When Zr3TaNi2 [Fmm2] is calculated with LDA, the calculated E_gap is 0.00 eV. When Li2ZnF4 [I4/mmm] is calculated with PBEsol, the lowest ω_opt(Γ) (< 0 if imaginary) is -231.0 cm^-1, the orientationally averaged electronic relative permittivity εr,∞ is 2.149, the static refractive index n(0) averaged over directions is 1.466 and the extraordinary minus ordinary refractive index is -0.033. We ran optB88-vdW on TeSe2 [C2/m] (-1% axial strain in the [001] direction) and found that its lowest ω_opt(Γ) (< 0 if imaginary) is -69.69 cm^-1. When ordered Al2Se1.5S1.5 [Cm] (+1% axial strain in the [001] direction) is calculated with revPBE0, the calculated E_gap is 3.08 eV. When AgTlTe [Pnma] is calculated with PBEsol, the cell volume per atom is 26.8 Å³/atom. Measurements on it find a volume of 27.63 Å³/atom (diffraction). We ran PET-OMAD-S (machine-learned potential) on Pd2AgZn [Fm-3m] (remark: without LO-TO splitting) and found that its highest-frequency Γ mode without LO–TO splitting is 203 cm^-1. When Mg2In2S2Se3 [P-3m1] is calculated with r2SCAN+D3(BJ)-ATM, the reciprocal of the direction-averaged inverse hole effective mass is 0.611 m0. When Ta2Mo3 [Fmmm] is calculated with HSE06, the E_f is -0.06 eV atom⁻¹.